compound; symmetry; case; theory; remark; result; observed
GaBN2; P3m1; +2% biaxial strain in the (0001) plane, other dimensions held; DSH; -; calculated smallest valence-to-conduction band gap at the same k-point 5.094 eV; -
CdPb4Se5; I4/mmm; +2% biaxial strain in the (110) plane; hybrid DFT (HSE06); -; "calculated smallest valence-to-conduction band gap at the same k-point 1.199 eV; harmonic average of the effective mass of holes over crystal directions 0.220 m_e; strain energy per atom 7.245 meV/atom; average of the two in-plane principal stresses (tension taken as positive) 1.847 GPa"; -
C20H14N4; P-1; at 6 GPa; evGW0@PBEsol; -; calculated smallest valence-to-conduction band gap at the same k-point 3.359 eV; -
Mg2Al2S2Se3; #164; -; DFT (LDA); -; calculated smallest valence-to-conduction band gap at the same k-point 1.545 eV; -
C8H10N2; #14; -; HSE06+D3(BJ); -; "calculated smallest valence-to-conduction band gap at the same k-point 7.848 eV; harmonic average of the effective mass of holes over crystal directions 1.697 m_e"; -
In6AlAs6P; R3m; -; DFT-PBEsol; doubtful: the gap is so narrow that the bands may be crossed or inverted; calculated smallest valence-to-conduction band gap at the same k-point 0.039 eV; -
C10H14MgN4O8; P-1; -; HSE06+D3; -; calculated smallest valence-to-conduction band gap at the same k-point 4.825 eV; -
ZrS2; -; nanosheet; DFT (r2SCAN); -; calculated smallest valence-to-conduction band gap at the same k-point 2.037 eV; -
SrPdBr6; #148; -; PBE0-1/3; -; calculated smallest valence-to-conduction band gap at the same k-point 3.192 eV; -
CoAsO4; #10; -; evGW0@PBEsol; -; calculated smallest valence-to-conduction band gap at the same k-point 3.021 eV; -
orthorhombic CsPbBr3; -; uniaxial strain ε = -1.6% along [010]; DFT (r2SCAN); -; calculated smallest valence-to-conduction band gap at the same k-point 3.435 eV; -
Cu3AsS4; #31; -; hybrid DFT (HSE06); -; calculated smallest valence-to-conduction band gap at the same k-point 0.844 eV; smallest direct gap 1.44 eV (optical and photocurrent spectra)
Ge2Bi2Se5; -; nanosheet, strained +1% along both in-plane axes; sX-LDA; doubtful: the cell may not be fully relaxed; calculated smallest valence-to-conduction band gap at the same k-point 1.029 eV; -
Sn3PtS6Se2; #12; -; rev-vdW-DF2; -; calculated smallest valence-to-conduction band gap at the same k-point 0.880 eV; -
BaCF; #12; sheared by +4.5% between the [100] and [010] axes; hybrid DFT (HSE06); -; "calculated smallest valence-to-conduction band gap at the same k-point 4.718 eV; strain energy per atom 2.839 meV/atom; shear component of the stress tensor 0.936 GPa"; -
Sr2Zr3O8; #12; -; evGW@r2SCAN; -; calculated smallest valence-to-conduction band gap at the same k-point 6.868 eV; -
Mo2SSeTe2; #156; -; r2SCAN0; -; calculated smallest valence-to-conduction band gap at the same k-point 2.122 eV; -
CO2-III; #64; -; HSE06+D3; -; "calculated smallest valence-to-conduction band gap at the same k-point 8.760 eV; harmonic average of the effective mass of holes over crystal directions 2.993 m_e"; -
CsHgAlF6; #149; -; hybrid DFT (HSE06); -; calculated smallest valence-to-conduction band gap at the same k-point 5.269 eV; -
In7GaSe5S3; #156; -; PBEsol+D3(BJ); -; calculated smallest valence-to-conduction band gap at the same k-point 0.383 eV; -
YScSe2O6F2; #6; -; RS-DDH; -; calculated smallest valence-to-conduction band gap at the same k-point 6.513 eV; -
BaSrAu2S2F2; #99; -; RS-DDH; -; calculated smallest valence-to-conduction band gap at the same k-point 1.355 eV; -
In5AlP4Sb2; P3m1; -; r2SCANh; -; calculated smallest valence-to-conduction band gap at the same k-point 0.180 eV; -
Pb3Zn3Se5Te; #156; -; TASK; -; calculated smallest valence-to-conduction band gap at the same k-point 2.082 eV; -
CdSnGeO5; C2/c; -; hybrid DFT (HSE06); -; calculated smallest valence-to-conduction band gap at the same k-point 3.440 eV; -
SnFBr; #12; -; DD-PBE0; -; calculated smallest valence-to-conduction band gap at the same k-point 3.793 eV; -
Cs2HI; P4/mbm; +1% biaxial strain in the (001) plane, other dimensions held; HSE06@PBE; -; calculated smallest valence-to-conduction band gap at the same k-point 3.927 eV; -
CH3GeNO; #62; at p = 6 GPa; DD-r2SCANH; -; calculated smallest valence-to-conduction band gap at the same k-point 8.186 eV; -
In4Al2P5As; #156; (0001) plane strained biaxially by -1.6%; vdW-DF-C09; -; calculated smallest valence-to-conduction band gap at the same k-point 0.885 eV; -
C2H4S2; #33; -; r2SCAN+D3(BJ); -; calculated smallest valence-to-conduction band gap at the same k-point 2.351 eV; -
Mg3HgZnSe5; #160; using the Mg3HgZnS5 cell parameters; vdW-DF-C09; -; calculated smallest valence-to-conduction band gap at the same k-point 1.142 eV; -
c-Zr3N4; -; -; mTASK; -; calculated smallest valence-to-conduction band gap at the same k-point 1.322 eV; "band gap 1.6 eV (cubic Th3P4 type, direct; spectroscopy combined with theory, soft X-ray spectroscopy)"